crystal	space group	system	theory	remark	result	observed
SnGeSeTe	#123	-	DFT (r2SCAN)	-	cell length a 4.293 angstrom; lattice parameter c 5.965 angstrom; crystallographic density Dx 6.009 g/cc; ⟨dNN⟩ 2.982 angstrom	-
TaW7	P2/m	-0.75% uniaxial strain along [001]	GFN1-xTB (tight binding)	-	volume per atom 17 Å3/atom	-
PtTe	#166	-	SevenNet-0 (machine-learned potential)	doubtful: it includes the strain energy of another functional's geometry	ΔHf -0.4 eV atom⁻¹	-
GeSb2S2Te2	#160	-	rev-vdW-DF2	-	volume per atom 26 Å3/atom	-
YSc2N3	P-3m1	-	DFT-PBE	without LO-TO splitting	highest phonon wavenumber at q = 0 (without LO–TO splitting) 600 cm⁻¹	-
BaSrZrTiO6	#85	-	SevenNet-0+D3(BJ) (machine-learned potential)	-	frequency of the highest optical mode at Γ in the computed cell 806.0 cm⁻¹; energy relative to the I-4 ordering -3.574 meV/atom	-
Hf3ScN4	#221	same cell size and shape as Hf3TiN4	LAK	-	calculated E_gap 0.0 eV	-
chalcopyrite CuGaSe2	-	+1.6% equibiaxial strain in (001)	DFT-PBEsol	-	volume per atom 22 Å3/atom	unstrained CuGaSe2 (I-42d): volume = 21.76 Å³/atom (293 K, diffraction)
HfTa2	#227	-	DFT (r2SCAN)	-	volume per atom 20 Å3/atom	-
InS	#225	-	DFT-PBEsol	-	density of states N(E) averaged over approximately EF ± 0.2 eV 0.485 states/eV per atom	-
Ba2HfZrTe6	P-3m1	at 3 GPa	DFT-PBE	-	cell length a 7.617 angstrom; lattice parameter c 6.445 angstrom; crystallographic density Dx 6.717 g/cc; ⟨dNN⟩ 3.046 angstrom	-
TiN	-	-	DFT (LDA)	-	density of states N(E) averaged over approximately EF ± 0.2 eV 0.406 states/eV per atom; mean Fermi speed 7.268 10⁵ m/s	-
ZrTi2Nb2N5	#160	sheared by +3% between the [0001] and [1-100] axes	PET-OMat-S (machine-learned potential)	-	strain-induced change in total energy 5.038 meV/atom; τ_shear 5.078 GPa	-
wurtzite ZnSe	#186	+2% equibiaxial strain in (0001)	DFT-PBEsol	-	strain component in the direction normal to (0001) -1.199 %	-
MgCdPI	#156	-1% equibiaxial strain in (0001)	PBE+D3(BJ)	-	strain-induced change in total energy 1.988 meV/atom; mean biaxial stress (tension positive) -1.067 GPa	-
WVS4	-	isolated sheet	DFT (LDA)	-	density of states N(E) averaged over approximately EF ± 0.2 eV 0.498 states/eV per atom	-
KRbInAgCl6	#216	-	PET-OMat-S (machine-learned potential)	without LO-TO splitting	highest phonon wavenumber at q = 0 (without LO–TO splitting) 268 cm⁻¹	-
Cu	#139	-	WC	-	density of states N(E) averaged over approximately EF ± 0.2 eV 0.309 states/eV per atom; mean Fermi speed 10.76 10⁵ m/s	-
FeRu3Zn2Pb2	#107	-	DFT-PBE	-	volume per atom 16 Å3/atom	-
baddeleyite-type NbNO	-	+1.5% equibiaxial strain in (001)	MACE-MPA-0 (machine-learned potential)	-	volume per atom 11 Å3/atom	unstrained NbNO (P21/c): volume = 10.65 Å³/atom (diffraction)
GeSi5C5Sn	Pm	-2% biaxial strain in the (001) plane	DFT (r2SCAN)	-	density of states N(E) averaged over approximately EF ± 0.4 eV 0.116 states/eV per atom	-
ZrTiSi2	#65	-	PET-OMAD-S (machine-learned potential)	-	volume per atom 16 Å3/atom	-
monoclinic InGaO3	#12	-	DFT (LDA)	doubtful	directionally averaged hole effective mass (harmonic mean) 5.234 m_e	-
Mg4SnSe4Te	#160	-	PET-OMat-S (machine-learned potential)	-	arithmetic mean of the Voigt and Reuss shear moduli 33.07 GPa; E_Hill 82.30 GPa; elastic stiffness coefficient c11 95.25 GPa; elastic stiffness coefficient c12 32.22 GPa; elastic stiffness coefficient c13 32.41 GPa; elastic stiffness coefficient c33 98.25 GPa	-
MgCo6Ge3Si3	#187	at 6 GPa	DFT-PBE	-	cell length a 4.941 angstrom; lattice parameter c 7.489 angstrom; crystallographic density Dx 7.133 g/cc; ⟨dNN⟩ 2.363 angstrom; shortest center-to-vertex distance in the Mg coordination polyhedron 2.528 angstrom; maximum first-shell bond length around magnesium 2.528 angstrom	-
WMo2	Fmmm	-	PET-MAD-S 1.6 (machine-learned potential)	-	volume per atom 16 Å3/atom	-
AlInN2	#123	at 3 GPa	DFT-PBEsol	-	volume per atom 11 Å3/atom	-
La2ZnHfO6	Fm-3m	-	DFT-PBEsol	-	ΔHf -3.0 eV atom⁻¹	-
CaNi2Si2	#139	-	DFT-PBE	-	(ρλ)_c 11.28 10⁻¹⁶ Ω m²	-
Ruddlesden-Popper Ba2PbO4	#139	at 5 GPa	PET-OMat-S (machine-learned potential)	-	lowest zone-center optical phonon frequency (negative if imaginary) 85.14 cm⁻¹	-
Mn3Al	#139	-1% equibiaxial strain in (001)	DFT-PBEsol	-	cell length a 3.714 angstrom; lattice parameter c 6.910 angstrom; crystallographic density Dx 6.681 g/cc; ⟨dNN⟩ 2.536 angstrom; shortest center-to-vertex distance in the Al coordination polyhedron 2.536 angstrom; maximum first-shell bond length around aluminum 2.626 angstrom	-
HgCl	#139	-1% equibiaxial strain in (100)	r2SCAN+D3(BJ)	doubtful	directionally averaged hole effective mass (harmonic mean) 1.149 m_e	-